DFT results

We ran MACE-MPA-0 (machine-learned potential) on orthorhombic NbHfN2 (space group Imma) and found that its energy of formation is -1.40 eV per atom.
We ran PBE0 on In2SbAs (space group P-4m2) and found that its calculated band gap is 0.74 eV. As measured, InAs0.50Sb0.50 (alloy, zinc blende, F-43m) has a band gap of 0.11 eV (film, 5 K, magneto-infrared transmission).
We ran PBE+D3(BJ) on hexagonal SnSeTe (space group P63mc) (at 1 GPa) and found that its change in volume is -1.898 %.
We ran GGA-PBE on monoclinic Mo2NbTiN4 (space group Cm) (at 1.5 GPa) and found that its density of states within about 0.2 eV of the Fermi level is 0.468 states/eV per atom.
We ran LDA on an atomically thin sheet of platinum(IV) selenide (PtSe2) and found that its calculated band gap is 1.35 eV.
When Co (space group Fm-3m) is calculated with GGA-PBEsol, the density is 9.425 g/cm³, the mean distance to the nearest neighbour is 2.449 Å, the lattice constant a is 3.463 Å and the mean distance from the Co site to its 12 nearest neighbours is 2.449 Å. When it is measured, the density is 8.7 g/cm³ (β, fcc (A1), 291 K) and a = 3.54 Å (γ, fcc, high-temperature phase).
We ran r²SCAN on monoclinic W3GeSi5 (space group Cm) (+1.5% uniaxial strain along [010]) and found that its longest distance from W to its first shell of neighbours is 2.680 Å and its mean transverse strain is -0.192 %.
We ran PET-OMat-S (machine-learned potential) on tetragonal V2LaLiO7 (space group I-4m2) (+3% uniaxial strain along [110]) and found that its volume is 12.3 Å³ per atom.
We ran PBE+D3(BJ) on monoclinic bismuth disulfide (BiS2) (space group C2/m) (-2% biaxial strain in the (001) plane) and found that its lattice constant a is 15.48 Å, its lattice constant b is 3.917 Å, its lattice constant c is 11.22 Å, its density is 6.673 g/cm³, its mean distance to the nearest neighbour is 2.471 Å and its shortest distance from S to its first shell of neighbours is 2.047 Å.
We ran r²SCAN on orthorhombic MoW (space group Pmm2) and found that its density of states within about 0.2 eV of the Fermi level is 0.484 states/eV per atom.
When TaWO4 (space group P-421m) is calculated with GGA-PBE, the density of states within about 0.4 eV of the Fermi level is 0.369 states/eV per atom.
When tetragonal ZnCdO2 (space group P-4m2) (-0.75% uniaxial strain along [100]) is calculated with GGA-PBE, the volume is 14.4 Å³ per atom.
When an atomically thin sheet of GaBiSe2Te (on the lattice of BiSbSe2Te) is calculated with GGA-PBEsol, the work function is 5.77 eV.
We ran GGA-PBE on tetragonal VZrSr2O6 (space group P4/mmm) (+3% biaxial strain in the (001) plane) and found that its strain normal to the (001) plane is -1.616 %.
When cubic caesium hexafluoroaluminate (+0.5% uniaxial strain along [110]) is calculated with r²SCAN, the volume is 19.9 Å³ per atom. In the lab, unstrained Cs3AlF6 (Fm-3m) shows a volume of 20.26 Å³/atom (diffraction).
When monoclinic In2ScYN4 (space group Cm) is calculated with LDA, the calculated band gap is 1.28 eV.